With r2SCAN meta-GGA, we obtain for ordered Mg0.25Hg0.25Zn0.25Cd0.25S (No. 8) a theoretical energy band gap of 1.45 eV.

Calculations on stannite Cu2CdSiTe4 (I-42m) (+2.4% biaxial strain in the (110) plane) with PET-OMat-S (machine-learned potential) yield a strain-induced change in total energy of 8.604 meV atom⁻¹ and a mean in-plane stress σ∥ (positive = tensile) of 1.980 GPa.

Calculations on Al3BNP3 (Cm) with r2SCAN meta-GGA yield a lattice parameter along the a axis of 11.68 Å, a unit-cell edge length b of 3.503 Å, a c lattice constant of 6.172 Å, a density ρ of 2.646 g/cm^3, a mean distance to the closest neighbouring atom of 1.986 Å and a lattice angle β of the conventional cell of 99.04 deg.

Calculations on YbMn2Ge2 (No. 139) with r2SCAN meta-GGA (remark: not the ground state; 4f moments left out) yield a magnetic moment per atom of 1.52 μB per atom.

Calculations on GaAlBSb3 (Cm) with SevenNet-0 (machine-learned potential) yield a formation enthalpy of 0.12 eV per atom.

With PET-MAD-S 1.6+D3(BJ) (machine-learned potential), we obtain for Al5C3N (No. 186) a volume per atom of 11.2 Å^3/atom. When it is measured, the volume is 11.22 Å³/atom (diffraction).

With MACE-MPA-0 (machine-learned potential), we obtain for ordered Cs0.5Rb0.5Li2As (No. 25) a Hill-averaged shear modulus GH of 11.53 GPa, a modulus of elasticity (Hill average) of 28.57 GPa, an isotropic Poisson ratio (VRH) of 0.239, a vL (polycrystal) of 3.334 km s⁻¹, a transverse sound velocity vt of the polycrystalline aggregate of 1.952 km s⁻¹ and an elastic Debye temperature θD of 214.3 K.

Calculations on Mn3CoNi4 (No. 123) (biaxially strained by -1.5% in the (001) plane) with TASK yield a theoretical energy band gap of 0.00 eV.

Calculations on ordered Ge0.125Si0.875 (No. 8) (biaxially strained by +1.6% in the (010) plane, cell otherwise fixed) with DFT-LDA yield a reciprocal of the direction-averaged inverse hole effective mass of 0.191 m_0.

Calculations on L10 NbIr with DFT-LDA yield an elastic Debye temperature θD of 370.9 K.

With r2SCAN meta-GGA, we obtain for Bi2Ge2O7 (No. 227) (under uniaxial strain of +1.2% in the [001] direction) an effective mass of electrons of 0.55 m_0.

Calculations on CsZnCdBO3Cl2 (No. 146) (at 0.5 gigapascals) with PBEsol0 yield a theoretical energy band gap of 5.51 eV.

Calculations on Sr2MgSe3 (No. 164) with DFT (PBEsol) yield a formation enthalpy of -1.76 eV per atom.

Calculations on C15 NbCo2 (Fd-3m) (-2.4% uniaxial strain along [111]) with HSE06 hybrid DFT yield a theoretical energy band gap of 0.00 eV. Experimentally, unstrained NbCo2 (MgCu2 type, Fd-3m) has a band gap of 0 eV (a metal, no gap).

With DFT (PBEsol), we obtain for MoRh4 (No. 139) (remark: doubtful) a DOS within ~0.2 eV of EF of 1.110 states/eV per atom.

With HISS, we obtain for AuSbTe (C2/c) a theoretical energy band gap of 1.05 eV.

Calculations on TaMo2Se4Te2 (No. 156) with SCAN+rVV10 yield a formation enthalpy of -0.50 eV per atom.

With GFN1-xTB (tight binding), we obtain for Ti6O (No. 162) (biaxially strained by -2.4% in the (11-20) plane) a strain-induced change in total energy of 12.15 meV atom⁻¹ and a mean in-plane stress σ∥ (positive = tensile) of -6.173 GPa.

Calculations on V5W3Pd4 (No. 107) (ordered I4mm structure with 33% unlike-atom pairs) with r²SCAN+SOC yield a DOS within ~0.4 eV of EF of 0.766 states/eV per atom.

With rev-vdW-DF2, we obtain for Pt3S2Se2Te2 (No. 156) a DOS within ~0.2 eV of EF of 0.395 states/eV per atom.

With DFT-LDA, we obtain for GaCl3 (P-1) a volume per atom of 25.9 Å^3/atom. Measurements on GaCl3 (C2/m) find a volume of 29.31 Å³/atom (diffraction).

With EAM (force field), we obtain for Ta8W (No. 139) a volume per atom of 17.7 Å^3/atom.

Calculations on SrGeH6 (Fm-3m) with DFT (PBEsol) (remark: doubtful) yield a reciprocal of the direction-averaged inverse hole effective mass of 0.836 m_0.

With DFT (PBEsol), we obtain for MnCo4Pt (No. 10) (under uniaxial strain of +4.5% in the [100] direction) a magnetic moment per atom of 1.66 μB per atom.